Calculated properties

When Ge5Si3 (P3m1) (-1.6% uniaxial strain along [11-20]) is calculated with PBEsol0, the calculated bandgap energy is 1.27 eV.
In experiments on unstrained InGaO3 (β-Ga2O3 type, C2/m), the band gap is 3.3 eV (approximate). When the indium gallium oxide InGaO₃ (R3c) (biaxial ε∥ = -0.8%, (0001) plane) is calculated with PBE0, the calculated bandgap energy is 4.20 eV.
When TiTaC2 (Pmmn) is calculated with LDA, the calculated bandgap energy is 0.00 eV.
In experiments on Ga0.75Al0.25As (alloy, F-43m), the band gap is 1.81 eV (film, 300 K, direct, reflectivity). We ran MS2 on Ga3AlAs4 (Pmm2) (-1% biaxial strain in the (100) plane) and found that its calculated bandgap energy is 1.31 eV.
When the calcium bismuth oxide CaBi₂O₄ (Cmcm) is calculated with GLLB-SC, the calculated bandgap energy is 2.50 eV.
We ran PBE+D3(BJ) on Na₃Cl₂Br (P6̄m2) (biaxial ε∥ = +1.5%, (0001) plane) and found that its calculated bandgap energy is 4.00 eV.
We ran GW (G0W0 from PBE) on CdMgSSe (P3m1) and found that its calculated bandgap energy is 2.24 eV.
Experimentally, NaNbO3 (Pbcm) has a band gap of 3.28 eV (approximate). We ran PBE0 on NaNbO3 (R3m) and found that its calculated bandgap energy is 4.64 eV.
As measured, SnSSe (alloy, P-3m1) has a band gap of 1.59 eV (nanostructure, diffuse reflectance). We ran GW (G0W0 from LDA) on 1T-SnSSe (pressure: 0.5 GPa) and found that its calculated bandgap energy is 1.11 eV.
When ordered AlP₀.₅Sb₀.₅ (R3m) (-3% axial strain in the [0001] direction) is calculated with revPBE, the calculated bandgap energy is 0.38 eV.
When MoMn2Si (Fm-3m) is calculated with LDA, the calculated bandgap energy is 0.00 eV.
Measurements on unstrained LaYS3 (P21/m) find a band gap of 2.0 eV (at an unstated temperature). When lanthanum yttrium sulfide (P3m1) (+1% axial strain in the [112̄0] direction) is calculated with GW (G0W0 from PBE), the calculated bandgap energy is 3.06 eV.
When PtOS (P4/nmm) is calculated with HSE06, the calculated bandgap energy is 0.00 eV.
We ran r2SCAN on Cd₃BeS₃Se (R3m) (+4.5% [11̄00]/[112̄0] shear strain) and found that its calculated bandgap energy is 1.87 eV.
When WMo3Se2Te6 (P3m1) (+3% uniaxial strain along [1-100]) is calculated with vdW-DF-C09, the calculated bandgap energy is 0.39 eV.
When Ga₃P₂As (P3m1) is calculated with GW (G0W0 from PBE) (remark: doubtful: the step to a band edge, which was taken from another method's bands, may not hold here), the calculated bandgap energy is 1.69 eV.
We ran PBEsol on the europium niobium oxide EuNb₂O₆ (P4/mmm) (+2% axial strain in the [001] direction) and found that its calculated bandgap energy is 0.00 eV.
We ran PBEsol on the titanium chromium oxide TiCr₃O₆ (R3) (+2% axial strain in the [11̄00] direction) and found that its calculated bandgap energy is 0.00 eV.
We ran BLYP on the scandium niobium silicide ScNbSi₂ (Pmn2₁) (biaxial ε∥ = -2.4%, (010) plane) and found that its calculated bandgap energy is 0.00 eV.
When ordered Sc₀.₅Al₀.₅BN₂ (P3m1) is calculated with HSEsol, the calculated bandgap energy is 3.05 eV.
When the tungsten tin selenide WSnSe₄ (Pmn2₁) is calculated with rev-vdW-DF2, the calculated bandgap energy is 0.00 eV.
We ran HSEsol on a free-standing 2D crystal of ordered MoS₁.₅Se₀.₅ and found that its calculated bandgap energy is 2.23 eV.
When ordered Zr₀.₅Ti₀.₅CoBi (P4̄m2) (using the ZrTiCo₂Sb₂ cell parameters) is calculated with GW (G0W0 from PBE), the calculated bandgap energy is 1.06 eV.
In the lab, SiO2 (P3221) shows a band gap of 8.9 eV (hexagonal, direct). When low quartz (silica) is calculated with HSE06@PBE, the calculated bandgap energy is 7.67 eV.